Computed values

Compound & Space group & Case & Method & Remark & Result & lab value \\
\hline
rhombohedral ZIS & - & neutral Zn-on-In antisite defect (Zn(In)) (4-fold site), 28-atom supercell, elemental reference states & PBEsol+D3 & doubtful: it includes the strain energy of another functional's geometry & formation energy 0.03 eV & - \\
Pd2GeSi & Pmn21 & (100) surface, 7.0 Å film & PBEsol & - & calculated band gap 0.00 eV & - \\
tetradymite-type Sb2SeTe2 & R-3m & sheet, 2 layers & r2SCAN+D4 & - & calculated band gap 0.54 eV & bulk Sb2SeTe2 (R-3m): band gap = 0.34 eV (296 K, optical transmission) \\
zinc-blende cadmium selenide & F-43m & (110) face, 12.9 Å thick & r2SCAN & - & electron affinity 4.35 eV & CdSe (hexagonal, P63mc): electron affinity = 4.95 eV \\
ordered NiSe0.5S0.5 & P3m1 & B replacing S (B(S)), 1 of 9 replaced & PBEsol & - & lattice constant a 3.484 Å; lattice constant c 5.167 Å; mean distance from the doped site to its 6 nearest neighbours 2.001 Å; change in volume per atom -1.297 % & - \\
chalcopyrite cadmium germanium arsenide & - & (110) face, 8.4 Å thick & r2SCAN & - & mean distance to the nearest neighbour 2.460 Å; distance between the film's outermost nuclei 7.329 Å; shortest distance between two atoms 2.327 Å & - \\
NbTaC & P2/m & Cl replacing C (Cl(C)) (next to 2 Nb and 4 Ta), 12.5% chlorine, +1% biaxial epitaxial strain on (001), i.e. {10-10} referred to the hexagonal parent cell & PBEsol & - & density of states within about 0.4 eV of the Fermi level 0.424 states/eV per atom & - \\
PdPtFe2 & Pmmm & - & PBEsol & - & net magnetic moment 1.64 μB per atom & - \\
ordered In0.5Ga0.5S & P63mc & two-dimensional crystal, number of layers: 3 & PBEsol & - & calculated band gap 1.03 eV & - \\
α-molybdenum diboride & - & (11-20) face, 10.6 Å thick & r2SCAN & - & surface energy 2.23 J/m² & - \\
NbTaO5 & Pmn21 & - & PBEsol & - & formation energy -2.79 eV per atom & - \\
ordered Ge0.75Si0.25 & P-1 & neutral interstitial Ge (Ge(i)), Ge-rich environment, 32 atoms per supercell & r2SCAN+D3(BJ) & doubtful: it includes the strain energy of another functional's geometry & formation energy 4.49 eV & - \\
AlIn2As3 & I-4m2 & (100) face, 8.4 Å thick & optB88-vdW & - & electron affinity 3.93 eV & - \\
MgZn4CdO6 & P3m1 & - & PBE & - & density 5.265 g/cm³; mean distance to the nearest neighbour 2.009 Å; lattice constant a 3.329 Å; lattice constant c 16.24 Å; mean distance from Zn to its 4 nearest neighbours 2.013 Å; mean distance from Cd to its 4 nearest neighbours 2.181 Å & - \\
Fe4SeTe3 & Amm2 & sheet, 1 layer & MACE-MPA-0 (machine-learned potential) & doubtful: it includes the strain energy of another functional's geometry & formation energy -0.10 eV per atom & - \\
aluminum arsenide (AlAs) & - & (110) face, 6.0 Å thick & MS2 & - & ionization potential 5.58 eV & AlAs (F-43m): ionisation energy = 6 eV \\
LaRbO2 & R-3m & - & r2SCAN & - & calculated smallest direct gap 3.912 eV & - \\
PdIr4 & C2/m & (100) face, 7.9 Å thick & LDA & - & calculated band gap 0.00 eV & - \\
Ru & Fm-3m & (001) surface, 21.0 Å film & PBEsol & - & density of states within about 0.2 eV of the Fermi level 1.272 states/eV per atom & - \\
ordered Sn0.5Ge0.5Bi2Te4 & C2/m & - & HSE06 & - & calculated band gap 0.77 eV & - \\
V & Im-3m & (311) surface, 4.1 Å film & PBE & - & density of states within about 0.2 eV of the Fermi level 1.479 states/eV per atom & - \\
ordered In0.75Ga0.25As & P-43m & Pb replacing Ga (Pb(Ga)), 1 of 4 replaced & PBE & - & lattice constant a 6.135 Å; mean distance from the doped site to its 4 nearest neighbours 2.819 Å; change in volume per atom 2.711 % & - \\
ZnHgCdTe3 & P3m1 & Bi replacing Hg (Bi(Hg)), biaxially strained by -2.4% in the ordered crystal's own (0001) plane, 1 out of 4 & PBEsol & doubtful & substitution energy 1.34 eV & - \\
4H(b)-tantalum diselenide & - & neutral vacant Ta site (Va(Ta)) (site 1 of 2), Se-rich environment, 36 atoms per supercell & r2SCAN+D3(BJ) & - & formation energy 1.14 eV & - \\